Calculated properties

compound & symmetry & case & theory & remark & magnetic moment [μ_B/atom] & experimental value \\
\hline
Sr2RuSnO6 & No. 87 & - & LDA & - & 0.20 & - \\
CrNiSe2 & P-3m1 & +1.6% uniaxial strain along [1-100], other dimensions held & GGA-PBEsol & - & 0.57 & - \\
RhCo2 & C2/m & -1% uniaxial strain along [010] & GGA-PBEsol & - & 1.21 & - \\
Nb4MnS8 & No. 194 & - & HSEsol & not the ground state & 0.29 & net moment 0.323 μB/atom (at 2 K, by magnetometry, on a single crystal) \\
NiAs-type MnTe & - & - & SCAN & - & 0.00 & - \\
NaEuZn2 & No. 123 & - & GGA-PBE & - & 0.00 & - \\
GdRu2 & No. 227 & (001)-plane biaxial strain: +2.4% & LAK & doubtful & 1.82 & unstrained GdRu2 (C14, P63/mmc): saturation moment per atom 2.12 μB \\
Mo3CrN4 & C2/m & +1.5% uniaxial strain along [0001], other dimensions held & HSE & - & 0.00 & - \\
MnBiS2Cl & C2/m & +2% biaxial strain in the (001) plane & PBE+U & - & 1.00 & - \\
wolframite-type NiWO4 & - & magnetic ordering: ferromagnetic & mBJ & - & 0.33 & - \\
Li2Cu2TeO6 & No. 12 & - & GGA-PBEsol & - & 0.00 & - \\
IrCo3 & No. 221 & fixed TaCo3 cell & GGA-PBEsol & doubtful & 1.33 & - \\
FePdNi & No. 44 & - & BLYP & - & 1.29 & - \\
Na8Cu3V2O10 & Cm & - & PBE+U & - & 0.30 & - \\
CeAl4 & No. 139 & - & GGA-PBEsol & - & 0.13 & - \\
Ni3Pd & No. 225 & pressurized to 8 GPa & GGA-PBEsol & - & 0.52 & Ni0.75Pd0.25 (alloy, Fm-3m) at ambient pressure: saturation moment per atom 0.59 μB \\